Computed values

With HSE06 hybrid DFT, we obtain for SnGaO₃Cl (R3̄) a computed energy band gap of 3.5 eV. With DD-r2SCANH with spin-orbit coupling, we obtain for malayaite (SnCaSiO₅) a computed energy band gap of 7.1 eV. Calculations on Tb2Cu7Ga3 (P2/m) with r2SCAN meta-GGA (remark: 4f levels left out) yield a computed energy band gap of 0.0 eV. Calculations on Ga₂ZnO₄ (R3m) with evGW0 yield a computed energy band gap of 4.8 eV. With r2SCAN+rVV10, we obtain for LiAsClF₅ (P1) a computed energy band gap of 4.2 eV. Calculations on NbO₂Br (Pbcm) with HSE06 hybrid DFT yield a computed energy band gap of 2.6 eV. Calculations on LiCu3TiSe4 (P-43m) with DD-r2SCANH with spin-orbit coupling yield a computed energy band gap of 2.4 eV. In the lab, it shows a band gap of 1.86 eV (powder, diffuse reflectance). With HSE06 hybrid DFT, we obtain for SnZnF₆ (Pn3̄) a computed energy band gap of 6.3 eV. With HSE06 hybrid DFT, we obtain for kyawthuite (BiSbO₄) a computed energy band gap of 4.3 eV. Calculations on ScPS (Pnma) with HSE06 with spin-orbit coupling yield a computed energy band gap of 0.0 eV. Calculations on AlAsO4 (Cmmm) with GW (G₀W₀@r2SCAN) yield a computed energy band gap of 4.5 eV. With HSE06 hybrid DFT, we obtain for LuOF (R-3m) a computed energy band gap of 6.4 eV. With r2SCAN+rVV10, we obtain for β-CdAg₂I₄ (I4̄) a computed energy band gap of 2.2 eV. Calculations on Ni₂PrP₂ (I4/mmm) with r2SCAN meta-GGA (remark: 4f levels left out) yield a computed energy band gap of 0.0 eV. With HSE06 hybrid DFT, we obtain for IrMg₂H₇ (R3̄m) a computed energy band gap of 5.1 eV. With HSE06 hybrid DFT, we obtain for Tl₂Cs₃Br₉ (P3̄m1) a computed energy band gap of 0.9 eV.